Calculated properties

crystal	symmetry	system	functional	remark	calculated E_g (direct) [eV]	measured
Li3YAs2	-	(10-10) surface slab, thickness: approx. 11 Å, indexing: ordered cell	WC	doubtful: the gap is so narrow that the bands may be crossed or inverted	0.289	-
orthorhombic WMoS2Se2	Pmc21, No. 26	atomically thin sheet, 2L	r²SCAN+rVV10	-	1.647	WMoS2Se2 (alloy, P63/mmc): optical gap 1.74 eV (nanostructure, UV-Vis absorbance)
rhombohedral Cd2HgZn2Se5(11-20)	R3m, No. 160	4.2 Å thin film	HSE06 hybrid DFT	-	2.704	-
rhombohedral KRhTe2(11-20)	R3m, No. 160	6.1 Å thin film	HSE06 hybrid DFT	-	0.425	-
TiGeO4	C2/m	(110) surface, 10.5 Å film	r²SCAN+D3(BJ)	-	3.100	-
hexagonal RbAlPH(11-20)	P63mc, No. 186	7.9 Å thin film	GGA-PBEsol	-	1.745	-
InGa3AlP5	Cm	-	r2SCAN meta-GGA	-	1.754	-
tetragonal potassium tetrahydroborate(1 0 0)	-	7.0 Å thin film	SG4	-	5.130	-
monoclinic IrAsTe(0 1 0)	P21/c, No. 14	12.3 Å thin film	HSE06 hybrid DFT	-	0.614	-
monoclinic Cu2TiTe3	P21/m, No. 11	-	HSE06+D3(BJ)	doubtful	0.361	-
RbAuCdS2	Pcca	(001) surface, 10.4 Å film	HSE06 hybrid DFT	-	1.494	-
tetragonal AgZn2GaS4(1 0 0)	I-42m, No. 121	13.7 Å thin film	HSE06 hybrid DFT	-	2.423	-
tetragonal LaInOSe2	P4/nmm, No. 129	-	PBEsol+D3(BJ)	-	0.529	-
YTaN2O	Pnma	(100) surface, 5.7 Å film	GGA-PBEsol	-	2.186	bulk YTaN2O (alloy, Pnma): band gap 2.1 eV (diffuse reflectance)
tetragonal NaAg4Cl5(1 0 0)	I4/mmm, No. 139	7.7 Å thin film	HSE06 hybrid DFT	-	2.920	-
monoclinic Ba3Zn2P4(0 1 0)	C2/m, No. 12	6.5 Å thin film	HSE06 hybrid DFT	doubtful: the gap is so narrow that the bands may be crossed or inverted	0.079	-